Calculated properties

Formula; Symmetry; System; measured; Theory; Remark; Result
Cu₂InGaO₄; No. 164; (101̄0) slab, 10.9 Å thick film; -; DFT-PBEsol; -; "mean nearest-neighbour distance 1.887 angstrom; slab thickness between the outermost nuclei 10.44 angstrom; shortest nearest-neighbor distance 1.825 angstrom"
B1 AlN; -; (001) slab, 14.2 Å thick film; -; DFT-PBE; doubtful: it includes the strain energy of another functional's geometry; surface energy per unit area 1.23 J/m2
CdPtF6; R-3; neutral F interstitial, 32-atom cell, from the pure elements; -; DFT-PBEsol; -; formation energy 0.39 eV
SiSSe; P3m1; sheet, 3 layers; -; PBEsol+D3(BJ); -; m_e* 0.26 m_e
PtS₂; No. 164; -; a = 3.543, c = 5.039 Å (Cd(OH)2 type, 293 K, X-ray powder diffraction), density = 7.66 g/cm³ (hexagonal, powder); PBE+D3(BJ); -; "lattice parameter a 3.579 angstrom; lattice parameter c 4.675 angstrom; calculated density 8.302 g/cc; mean nearest-neighbour distance 2.392 angstrom; mean spacing of neighbouring layers 4.675 angstrom"
RbScO2; R-3m; (11-20) surface, 8.0 Å film; -; DFT-PBE; doubtful: it includes the strain energy of another functional's geometry; surface energy per unit area 0.67 J/m2
Cu4Ag2GaSn; Amm2; -; -; PET-OMat-S (machine-learned potential); -; cell volume per atom 15.3 Å^3/atom
Ge₂N₂O; No. 36; (010) slab, 5.8 Å thick film; -; RPBE; -; electron affinity 4.69 eV
vacancy-ordered double perovskite Rb₂PdCl₆; -; -; -; DFT-PBEsol; -; "calculated largest eigenvalue gap in the neighborhood of the Fermi level 1.166 eV; calculated E_gap (HOMO-LUMO) 1.166 eV"
cubic BAs; No. 216; (110) slab, 16.9 Å thick film; -; DFT-PBE; -; surface energy per unit area 1.46 J/m2
In₃P₂Sb; No. 3; neutral In on the P site (InP) (site 3 of 3), 24-atom supercell; -; DFT-PBE; -; calculated E_gap (HOMO-LUMO) 0.000 eV
Nb₃Mo₃N₄; No. 99; C at the N position (CN) (site 1 of 4), 25% C substitution; -; DFT-PBE; -; D(E) averaged from about 0.4 eV below to about 0.4 eV above E_F 0.450 states/eV per atom
MgGeN₂; No. 160; O at the N position (ON) (next to 3 Ge and 1 Mg), substitution level 1/14; MgGeN2 (Pna21): band gap = 4.28 eV (film, optical transmittance); r2SCAN+rVV10; -; "calculated largest eigenvalue gap in the neighborhood of the Fermi level 0.236 eV; calculated E_gap (HOMO-LUMO) 0.000 eV"
MoReS₃Se; No. 156; As at the Se position (AsSe), substitution level 1/4; -; PBE+rVV10L; doubtful: the cells may differ in a second way, such as a distortion that only some of them made, so their differences needn't come from the stated change; D(E) averaged from about 0.4 eV below to about 0.4 eV above E_F 0.266 states/eV per atom
CoCuSn; P63/mmc; (11-20) surface, 8.5 Å film; -; DFT-PBEsol; -; surface energy per unit area 1.09 J/m2
ordered InSe₀.₅S₀.₅; No. 31; (100) slab, 4.1 Å thick film; -; DFT-PBE; -; electron affinity 4.46 eV